First-principles data

rhombohedral Ni₂Fe₃ in R3̄m, rhombohedral, (0001) surface, 4.1 Å film; LDA (remark: doubtful: it includes the strain energy of another functional's geometry); surface energy per unit area 3.14 J m-2
MgZnO2 in Pm, Cu substituting for Mg (site 3 of 3), 1 in 6; PBEsol; computed largest energy gap near the Fermi level 0.860 eV; computed energy of the lowest unoccupied state relative to the highest occupied state 0.000 eV [measured: MgZnO2 (alloy, P63mc): band gap 4.5 eV (film)]
cubic Sn₂Ag in Fm3̄m, cubic; r2SCAN (remark: doubtful); N(E) within ~0.2 eV of EF 0.543 states/eV per atom; average band velocity magnitude at EF 10.36 10⁵ m/s
orthorhombic GaCoAgO₃ in Pmn2₁, orthorhombic; r2SCAN; N(E) within ~0.4 eV of EF 0.167 states/eV per atom; electron spin polarization in an energy window around EF -83.56 %; largest local spin magnetic moment μ_spin 2.475 μ_B